Simulation summary

DFT (r2SCAN) gives Ir₂W (Cmcm) a D_calc of 21.50 g/cc, an energy relative to competing phases of 60 meV atom⁻¹, a cohesive energy of the solid of 7.71 eV per atom and a density of states at the Fermi level of 0.54 per eV per atom.

an index that was given by hand gives chalcopyrite lithium indium telluride (I-42d) (gap: HSE06, wavelength: 248, period: 100, width: 30, height: 150) (remark: with an index that was given by hand) an extinction ratio of the wire-grid polariser at a wavelength of 248 nm of 57.4 dB, an optical transmission through the wire-grid polarizer (WGP) at 248 nm of 41 %, a film RI at 248 nm of 2.76 and a thin-film extinction coefficient (k) at λ = 248 nm of 1.56.

DFT (PBEsol) gives the (201) surface of Li3NiIr5Zn (Cm) (no spin) a surface energy σ of 1.75 J m-2.

DFT (r2SCAN) gives cubic NiP2 (Pa-3) a G of 119 GPa and a Young's modulus of 285 GPa.

Experiment gives O9Ti5 (P-1) a formation enthalpy of -4319.5 kJ/mol (298 K). DFT (r2SCAN) predicts that O₉Ti₅ (C2/m) has an E_f of -3.24 eV per atom.

Meep, on r²SCAN gives HRe₃ (R-3c) an extinction ratio of the wire-grid polariser at a wavelength of 248 nm of 35.7 dB and an optical transmission through the wire-grid polarizer (WGP) at 248 nm of 54 %.

r²SCANh predicts that Al₂As₃GaSi₄ (R3m) has a calculated E_gap of 1.29 eV.

r²SCAN with the gap of HSE06, with independent particles gives Hf2TiRhIr2BiSb2 (I-4m2) a thin-film extinction coefficient (k) at λ = 365 nm of 2.61 and a film RI at 365 nm of 3.99.

DFT (r2SCAN) gives AcCd₂ (P6/mmm) an E_f of -0.38 eV per atom.

r²SCAN+DMFT at 600 K with a fixed double counting gives HfMn (Pm-3m) (double counting: fixed, bands: r2scan, kelvin: 600, wavelength: 5000) a calculated paramagnetic-state gap in the dynamical mean-field theory calculation of optical properties of 0.0 eV, a DMFT reflectance at 5000 nm of 94 % and a solar absorptance αs of a planar surface (DMFT) of 44 %.

DFT (r2SCAN) gives beta-cadmium tellurite a magnetic moment per atom of 0.00 μ_B/atom.

DFT (r2SCAN) predicts that B₃BeNZr₃ (R3m) (spin-orbit: if heavy) has a r2SCAN resistivity of a square wire of width 8 nm at room temperature, including any spin-orbit correction of 41.3 micro-ohm cm.

DFT (r2SCAN) gives Cr3GeB4 (P-6m2) a D_calc of 6.04 g/cc and a density of states at the Fermi level of 0.466 per eV per atom.

DFT (PBEsol) gives yttrium dichloride (YCl₂) (P6₃/mmc) an E_f of -2.09 eV per atom.

When ZrNCl (R-3m) is measured, the band gap is 3.0 eV. TASK gives alpha-zirconium nitride chloride a calculated E_gap of 2.60 eV.

an optimally tuned hybrid (PBE-based, with a spin-orbit correction) predicts that CaO₂Zn (R-3m) has a calculated difference between the minimum direct gap and the fundamental gap with the optimally tuned hybrid functional of 0.62 eV.

G0W0 with spin-orbit coupling predicts that Mg₄Se₃Te (R3m) has a calculated E_gap of 3.12 eV.

DFT (r2SCAN) predicts that AlCo₃Fe₂NiSi (R3m) has a B0 of 194 GPa.

DFT (r2SCAN) predicts that HfN₅Sc₅ (C2/m) has an E_f of -1.97 eV per atom.

DFT (r2SCAN) gives ErHg₄Zr₃ (Im-3m) (remark: 4f moments left out) a largest atomic magnetic moment of 0.54 μ_B, a saturation magnetic polarisation Js of 0.00 T, a magnitude of the spin polarisation P at the Fermi energy of 0.00 % and an E(lowest non-FM order) − E(FM) of -21.9 meV per magnetic atom.

In experiments on Ag2GeHgS4 (orthorhombic), the density is 5.629 g/cm³ (calculated from X-ray cell). DFT (r2SCAN) gives Ag₂GeHgS₄ (I-4) a D_calc of 5.52 g/cc, an energy relative to competing phases of -4 meV atom⁻¹ and a cohesive energy of the solid of 3.03 eV per atom.

hybrid DFT (HSE06) predicts that BiO₃Y (R3c) has a magnetic moment per atom of 0.00 μ_B/atom.

DFT (r2SCAN) gives BrGeN (Pca2₁) a cell volume per atom of 21.8 A^3/atom.

DFT (r2SCAN) gives Au₂BaO₂ (I4₁/amd) a D_calc of 9.77 g/cc, an energy relative to competing phases of 77 meV atom⁻¹ and a cohesive energy of the solid of 4.18 eV per atom.